Within SevenNet-0 (machine-learned potential), AuSc2NaO4 in #12 is found to have a formation energy per atom of -2.6 eV/atom.
VTiGeSi$_3$ in #5 was studied in PET-MAD-S 1.6 (machine-learned potential), where its formation energy per atom equals -0.4 eV/atom.
Within PBE, delta-V$_2$O$_5$ in #15 is found to have a formation energy per atom of -2.2 eV/atom. Experimentally, V2O5 (Pmmn) has a formation enthalpy of -373 kcal/mol (298 K).
Within PBE+D3(BJ), K$_2$ZnSiH$_8$ in #156 is found to have a formation energy per atom of 0.0 eV/atom.
Ag$_2$InNbO$_5$ in #99 was studied in PBEsol (remark: doubtful: it includes the strain energy of another functional's geometry), where its formation energy per atom equals -1.2 eV/atom.
HgZn$_2$SeTe$_2$ in #156 was studied in PBEsol+D3(BJ), where its formation energy per atom equals -0.2 eV/atom.
YSc$_3$AlInP$_6$ in #25 was studied in SevenNet-l3i5 (machine-learned potential), where its formation energy per atom equals -1.0 eV/atom.
Within rev-vdW-DF2, CsRbYTlCl6 in F-43m is found to have a formation energy per atom of -2.1 eV/atom.
WSSe in #187 was studied in r²SCAN+rVV10 (remark: doubtful: it includes the strain energy of another functional's geometry), where its formation energy per atom equals -0.8 eV/atom.
Li2CuCl3 in P-3m1 was studied in PBEsol, where its formation energy per atom equals -1.3 eV/atom.
SiC in #187 was studied in WC, where its formation energy per atom equals 1.0 eV/atom. Measurements on SiC (3C, F-43m) find a formation enthalpy of -62.7 kJ/mol, or -0.325 eV/atom (298 K).
La$_6$CoNi$_6$Al$_{16}$ in #225 was studied in PBE, where its formation energy per atom equals -0.5 eV/atom.
chalcopyrite CdSnAs$_2$ was studied in PBEsol, where its formation energy per atom equals -0.1 eV/atom. Measurements on it find a formation enthalpy of -60.7 kJ/mol.
Within PBE+D3(BJ), TiSn$_2$S$_4$Se$_2$ in #156 is found to have a formation energy per atom of -0.7 eV/atom.
Li2NiIn in F-43m was studied in MACE-MPA-0 (machine-learned potential), where its formation energy per atom equals -0.2 eV/atom.
Al$_3$B$_3$N$_5$Sb in #156 was studied in LDA (remark: doubtful: it includes the strain energy of another functional's geometry), where its formation energy per atom equals -0.6 eV/atom.
Within r²SCAN+rVV10, Rb3LiO2 in Pn-3m (remark: doubtful: it includes the strain energy of another functional's geometry) is found to have a formation energy per atom of -1.0 eV/atom.
Within r2SCAN, Sr$_3$GaPO$_7$ in #186 (remark: doubtful: it includes the strain energy of another functional's geometry) is found to have a formation energy per atom of -2.8 eV/atom.
In$_4$SbAs$_3$ in #65 was studied in SevenNet-l3i5 (machine-learned potential), where its formation energy per atom equals 0.0 eV/atom.
Within PET-OMat-S (machine-learned potential), Pb$_3$ZnS$_4$ in #166 is found to have a formation energy per atom of -0.5 eV/atom.
Within PBEsol, CaAu2Cd in Fm-3m is found to have a formation energy per atom of -0.5 eV/atom.
Within LDA, MgFeO$_3$ in #148 (remark: doubtful: it includes the strain energy of another functional's geometry) is found to have a formation energy per atom of -2.2 eV/atom.
SnGeS$_2$ in #8 was studied in PBEsol, where its formation energy per atom equals -0.4 eV/atom.
YZn$_2$ in #194 was studied in LAK (remark: doubtful: it includes the strain energy of another functional's geometry), where its formation energy per atom equals -0.3 eV/atom. When YZn2 (Imma) is measured, the formation enthalpy is -143.8 kJ/mol, or -0.4968 eV/atom (powder, 298 K, zinc vapour pressure by dew point).